Calculated properties

Ta5S8 (tantalum sulfide) (C2/m), +2.4% biaxial strain in the (100) plane by r²SCAN+D3(BJ) -> mean atomic volume 18.5 Å^3/atom
K2SrPbSn2O7 (P3) by DFT (PBEsol) -> mean atomic volume 20.3 Å^3/atom
KGaTe2 (potassium gallium telluride) (I-42d) by DFT (PBEsol) -> mean atomic volume 35.2 Å^3/atom
intermetallic Co8Mn3FeGa4 (Pm-3m) by DFT (PBEsol) -> mean atomic volume 11.2 Å^3/atom
intermetallic Ti6RhCu (Cmmm) by r2SCAN meta-GGA -> mean atomic volume 15.8 Å^3/atom
GaBN2 (P-4m2), +1% uniaxial strain along [110] by r2SCAN meta-GGA -> mean atomic volume 8.5 Å^3/atom
intermetallic La2Au2CuPt3 (Cm), +2.4% biaxial strain in the (001) plane by r2SCAN meta-GGA -> mean atomic volume 20.9 Å^3/atom
C5H10CdN4O4S2 (P2_12_12_1) by r²SCAN+D3(BJ) -> mean atomic volume 10.8 Å^3/atom
CsGeTaS5 (P-1) by DFT (PBEsol) -> mean atomic volume 26.0 Å^3/atom
MgZn2Te3 (magnesium zinc telluride) (Cm) by MACE-MPA-0 (machine-learned potential) -> mean atomic volume 31.4 Å^3/atom
Fe6CoNi (P-6m2) by r2SCAN meta-GGA -> mean atomic volume 11.7 Å^3/atom
SnGeSi10 (P3m1) by GFN1-xTB (tight binding) -> mean atomic volume 22.8 Å^3/atom
LaTaN2O (Fmmm), +1% biaxial strain in the (100) plane by r2SCAN meta-GGA -> mean atomic volume 13.3 Å^3/atom
intermetallic MnNi5Ga4 (P4/mmm) by SOGGA -> mean atomic volume 11.7 Å^3/atom
carbon (C2/m), -0.5% uniaxial strain along [100] by vdW-DF2 -> mean atomic volume 6.3 Å^3/atom [experimental value: unstrained C (Fd-3m): volume 5.67 Å³/atom (303 K, diffraction)]
Al4GaNP4 (Imm2), -2% uniaxial strain along [001] by DFT (PBEsol) -> mean atomic volume 18.0 Å^3/atom
Zr4N5 (I4/m) by r2SCAN meta-GGA -> mean atomic volume 13.1 Å^3/atom
intermetallic RuAgCo2Al4 (I4/mmm) by PET-OMat-S (machine-learned potential) -> mean atomic volume 13.2 Å^3/atom
intermetallic Ag2In5 (C2/m) by DFT (PBEsol) -> mean atomic volume 22.4 Å^3/atom
SrPbCu4O6 (strontium lead copper oxide) (C2/m), -4.5% uniaxial strain along [100] by SevenNet-0 (machine-learned potential) -> mean atomic volume 13.7 Å^3/atom
Ti2TaMoC3 (titanium tantalum molybdenum carbide) (P-1), P-1 order with 80% unlike pairs by r2SCAN meta-GGA -> mean atomic volume 11.8 Å^3/atom
Cu3BiTe4 (copper bismuth telluride) (I-42m) by MACE-MPA-0 (machine-learned potential) -> mean atomic volume 29.5 Å^3/atom
SnZr3Se6Te2 (P3m1), at 4.5 GPa by r²SCAN+rVV10 -> mean atomic volume 24.6 Å^3/atom
SnTi3C2Se2 (P3m1), at 6 GPa by DFT (PBEsol) -> mean atomic volume 14.1 Å^3/atom
Li2ThAs2 (P-3m1) by r²SCAN+SOC -> mean atomic volume 22.4 Å^3/atom
B19 WIr (Pmma), +2.4% uniaxial strain along [001] by HSE06 hybrid DFT -> mean atomic volume 14.9 Å^3/atom [experimental value: unstrained WIr (Pmma): volume 14.78 Å³/atom (diffraction)]
MgCd3SeSTe2 (Cm) by DFT (PBEsol) -> mean atomic volume 29.6 Å^3/atom
ditantalum carbide (I4/mcm) by r2SCAN meta-GGA -> mean atomic volume 13.0 Å^3/atom [experimental value: Ta2C (P-3m1): volume 13.77 Å³/atom (293 K, diffraction)]
YAgSe2 (yttrium silver selenide) (C2/m) by r2SCAN meta-GGA -> mean atomic volume 26.2 Å^3/atom
L21 Ni2CuSn, +2% uniaxial strain along [110] by SOGGA11 -> mean atomic volume 14.3 Å^3/atom [experimental value: unstrained Ni2CuSn (Fm-3m): volume 13.05 Å³/atom (diffraction)]
Li2HgGeS3Se (Cm) by HSE06 hybrid DFT -> mean atomic volume 22.0 Å^3/atom
Sc3In3Sb2Se4 (P-1) by DFT (PBEsol) -> mean atomic volume 25.1 Å^3/atom